r²SCAN run on CsTlTi2O5 (cesium thallium titanium oxide) [#8] finished: net moment = 0.00 μB/atom
phonons alone in PBEsol, at 300 K run on rock-salt TiC [Fm-3m] finished: mean free path of electrons at 300 K = 22.2 nm
r²SCAN run on Ti2TcSi6 (titanium technetium silicide) [#139] finished: energy of formation = -0.41 eV/atom
r²SCAN run on Hf6IrAl2 intermetallic [#189] finished: net moment = 0.00 μB/atom
r²SCAN run on BaSrTi2O6 (barium strontium titanium oxide) [#8] finished: net moment = 0.00 μB/atom
r²SCAN+rVV10 run on rhombohedral ZnIn2S4 [R3m] finished: density = 4.42 g/cm³, energy above competing phases = 79 meV/atom, cohesive energy = 3.51 eV/atom; vs measured: density = 4.38 g/cm³ ((III)a layered polytype)
GGA-PBEsol run on Sr2Pt2Al intermetallic [#71] finished: resistivity at 300 K of a square wire 8 nm wide = 18.0 μΩ cm
HSE run on AlRhO3 [P63/mmc] finished: computed least direct gap = 3.87 eV
Boltzmann equation in PBEsol run on chalcopyrite ZnSiAs2, temperature: 300 finished: mean lattice thermal conductivity in PBEsol at 300 K = 19.3 W/(m K); vs measured: thermal conductivity = 14 W/(m K) (300 K)
r²SCAN run on CaIn2P2 (calcium indium phosphide) [#187], no spin finished: volume = 25.1 Å³/atom; vs measured: CaIn2P2 (P63/mmc): volume = 24.39 Å³/atom (90 K, diffraction)
r²SCAN run on SrAuSi3 (strontium gold silicide) [#107] finished: density = 6.31 g/cm³, energy above competing phases = 78 meV/atom, states at Fermi level = 0.23 per eV per atom
r²SCAN run on Cs2SnF4 (cesium tin fluoride) [#42] finished: density = 4.34 g/cm³, energy above competing phases = 38 meV/atom, cohesive energy = 3.88 eV/atom